DFT results

CdSb in Pbca, (001) surface plane, 8.5 Å slab / WC / surface energy: 0.3 J/m2
Cd₅HgS₆ in Cm, neutral cadmium vacancy (site 1 of 5), 24-atom host supercell / LDA (remark: doubtful) / net spin moment of the cell: 0.289 μB / largest spin moment on one atom: 0.080 μB
Al₂CTe in R3m, (112̄0) surface plane, 10.8 Å slab / PBEsol / electron affinity: 4.1 eV
L12 ScAl₃, (111) surface plane, 14.1 Å slab / r²SCAN / work function: 4.4 eV
CdAl4O7 in C2/c, Hg substituting for Al (site 2 of 2), 12.5% Hg / PBEsol / net spin moment of the cell: 1 μB / largest spin moment on one atom: 0.175 μB
LaRu2P2 in I4/mmm, (101) surface, 3.8 Å film / PBEsol / surface energy: 1.8 J/m2
Sc₃InN₄ in R3̄m, neutral nitrogen vacancy (next to 3 In and 3 Sc), 32-atom host supercell / PBEsol / calculated widest gap near the Fermi level: 0.423 eV / calculated gap between filled and empty levels: 0.000 eV
Zr₂Fe in I4/mcm, (101) surface plane, 6.3 Å slab / LDA / density of states within about 0.2 eV of the Fermi level: 1.421 states/eV per atom
edgarbaileyite (Hg₆Si₂O₇), two-dimensional structure, layer count 1 / MACE-MPA-0 (machine-learned potential) (remark: doubtful: it includes the strain energy of another functional's geometry) / formation energy: -1.2 eV/atom
PdSeS in Pca2₁, arsenic substitutional on sulfur, 1/8 substitution / PBEsol / calculated gap between filled and empty levels: 0.000 eV
HfTaPtSe₆ in Cm / r2SCAN+rVV10 (remark: doubtful) / density of states within about 0.2 eV of the Fermi level: 0.399 states/eV per atom
ZnTe / r²SCAN / volume: 29 Å³/atom [observed: volume = 28.08 Å³/atom (diffraction)]